Q: What does HSE06 give for a neutral germanium antisite on the tellurium site in cubic PdGeTe (space group P213, cubic) (relative to the pure elements, supercell of 24 atoms) (remark: doubtful: it includes the strain energy of another functional's geometry)?
A: The formation energy is 1.03 eV.

Q: What does HISS give for a gallium-on-indium substitution in monoclinic Ca2Zn3In (space group Cm, monoclinic) (1/4 substitution)?
A: The density of states within about 0.4 eV of the Fermi level is 0.362 states/eV per atom.

Q: What does PBEsol give for tetragonal TiMo5Al2 (space group P-4m2, tetragonal)?
A: The density of states within about 0.4 eV of the Fermi level is 0.641 states/eV per atom.

Q: What does r2SCAN give for monoclinic SrSbO2Cl(010) (space group P21/m, monoclinic) (d_slab = 4.2 Å)?
A: The ionization energy is 6.01 eV.

Task: estimate the SevenNet-0 (machine-learned potential) result for O substituting for N (site 6 of 6) in Hf4Zr3CN6 (space group Cm) (1 in 18).
Answer: substitution energy -1.12 eV

Q: What does r2SCAN give for Co substituting for Ti in Ti2AlC MAX phase (space group P63/mmc) (1 in 16)?
A: The lattice constant a is 3.033 Å, the lattice constant c is 13.64 Å, the mean distance from the doped site to its 3 nearest neighbours is 2.035 Å and the change in volume per atom is -1.926 %.

Q: What does r2SCAN give for CsRbAg6Se4 (space group Cm)?
A: The formation energy is -0.53 eV/atom.

Q: What does PET-OMat-S (machine-learned potential) give for tetragonal Ag2InGaTe4(100) (space group I-42m, tetragonal) (d_slab = 6.3 Å)?
A: The surface energy is 0.34 J/m2.

Q: What does HSE03 give for cubic PdTl2F6(110) (space group Fm-3m, cubic) (d_slab = 9.0 Å)?
A: The ionization energy is 8.33 eV.

Task: estimate the r2SCAN+SOC result for the neutral tin vacancy in tetragonal Sr3Ir4Sn4 (space group I-42m, tetragonal) (supercell size: 33 atoms).
Answer: density of states within about 0.4 eV of the Fermi level 0.520 states/eV per atom

Q: What does PBEsol give for tetragonal Rh2CoSn(100) (space group I4/mmm, tetragonal) (d_slab = 8.0 Å)?
A: The mean distance to the nearest neighbour is 2.619 Å, the distance between the film's outermost nuclei is 6.274 Å and the shortest distance between two atoms is 2.580 Å.

Q: What does MGGAC give for a sheet of InGaCl6?
A: The calculated band gap is 5.27 eV.

Q: What does optB88-vdW give for a tin-on-arsenic substitution in cubic Ba2ScAsO6 (space group Fm-3m, cubic) (1/4 substitution) (remark: doubtful)?
A: The net spin moment of the cell is 0.005 μB and the largest spin moment on one atom is 0.000 μB.

Task: estimate the r2SCAN+SOC result for orthorhombic La2GaAl5(010) (space group Amm2, orthorhombic) (d_slab = 13.2 Å) (remark: doubtful: it includes the strain energy of another functional's geometry).
Answer: surface energy 1.19 J/m2

Q: What does r2SCAN give for monoclinic silica (space group P21/c, monoclinic)?
A: The volume is 14.2 Å³/atom.
In experiments on SiO2 (P3221), the volume is 12.58 Å³/atom (298 K, diffraction).

Q: What does LDA give for CoNi4Al3 (space group Cmmm) (remark: doubtful: it includes the strain energy of another functional's geometry)?
A: The formation energy is -0.53 eV/atom.